Computed values

MnIr₂Al₄ (R3̄m); r²SCAN; largest atomic moment 3.51 μB; magnetisation 0.37 T; size of the spin polarisation at Fermi level 29 %; lead of parallel spins over the best other order 10 meV per magnetic atom
Y₃TaN₄ (C2/m); r²SCAN; energy of formation -1.75 eV/atom
Sr2LaMoO5N (Cmc21); HSE06; computed band gap 4.38 eV
ZnTi4Se8I (R3m); r2SCAN+rVV10, harmonic; lowest optical phonon at Γ (negative if imaginary) by r2SCAN 18 cm⁻¹; highest phonon at Γ without the LO shift by r2SCAN 326 cm⁻¹; lowest phonon among the waves that double the cell (negative if imaginary) by r2SCAN 7 cm⁻¹; most imaginary phonon (negative, or 0 if there is none) by r2SCAN 0 cm⁻¹; top of the phonon spectrum by r2SCAN 329 cm⁻¹; mean phonon frequency by r2SCAN 150 cm⁻¹
Ba₃NTe (P6₃/mmc); r²SCAN (remark: the magnetic order is undecided); net moment 0.07 μB/atom
Fe₄GaB₄ (Immm), (121) slab; r²SCAN; work function 4.82 eV
La24MnPdCu22Bi32 (I-4); r2SCAN+rVV10 (remark: the magnetic order is undecided); largest atomic moment 4.10 μB; magnetisation 0.03 T; lead of parallel spins over the best other order -1 meV per magnetic atom
GdCuHg₂Cd₁₂S₁₆ (I4̄2m); r2SCANh; energy of formation -0.82 eV/atom
Cu₃As (P6₃/mmc); r2SCAN+rVV10; bulk modulus 140 GPa
LaCuO₂ (P6₃/mmc); r²SCAN; volume 18.1 Å³/atom; vs lab value: LaCuO2 (R-3m): volume = 18.10 Å³/atom (diffraction)
Ba₃CrN₃ (P6₃/m); r²SCAN; energy of formation -0.94 eV/atom
Li₁₁AgF₁₂ (Pmmm); r²SCAN; energy of formation -2.96 eV/atom
CsAlTe₂ (I4/mcm); HSE06+D3; computed band gap 2.64 eV
CuGaCl4 (P-42c); HSE06; net moment 0.00 μB/atom
TlGaI4 (P21/c); r2SCAN+rVV10; net moment 0.00 μB/atom
(SF₆)(F₂) (R3̄); HSE06; computed band gap 7.12 eV